Calculated properties

crystal	space group	theory	remark	volume per atom [Å3/atom]	lab value
RhPdBi4 intermetallic	P4/mmm, no. 123	r²SCAN	-	25.6	-
MgAgPdZn intermetallic	Pmmm, no. 47	r²SCAN	-	15.6	-
CdHg2Se3	Cmc21	r²SCAN0	-	28.7	-
Mg12Zn2In3Ga intermetallic	P-6, no. 174	SevenNet-0 (machine-learned potential)	-	21.7	-
TiSnS4	C2/m	rev-vdW-DF2	-	21.1	-
K2NaZnF6	Fm-3m	LDA	-	13.2	-
NbPd3 intermetallic	P63/mmc, no. 194	vdW-DF3-opt2	-	15.3	NbPd3 (I4/mmm): volume = 14.90 Å³/atom (diffraction)
Sc4CuAu3Ga4 intermetallic	Pm, no. 6	r²SCAN	-	17.9	-
HfSnGe2O8	Cmmm, no. 65	HSE06	-	10.8	-
K2SnSeTe	P21/m, no. 11	PBEsol	-	38.3	-
SrAu6Si	R-3m	r²SCAN	-	21.6	-
Ti2PdN (titanium palladium nitride)	R-3m, no. 166	r²SCAN	-	12.7	-
Cs2KRbAs6 (cesium potassium rubidium arsenide)	Fmm2, no. 42	r²SCAN	-	37.5	-
Mn3Co intermetallic	I4/mmm, no. 139	PBEsol	doubtful	10.4	-
LuCoH3 (lutetium cobalt hydride)	Cmcm, no. 63	PBEsol	-	8.3	-
Zr4Ag3Pd5Sn4 intermetallic	P-43m, no. 215	HSE06	-	18.4	-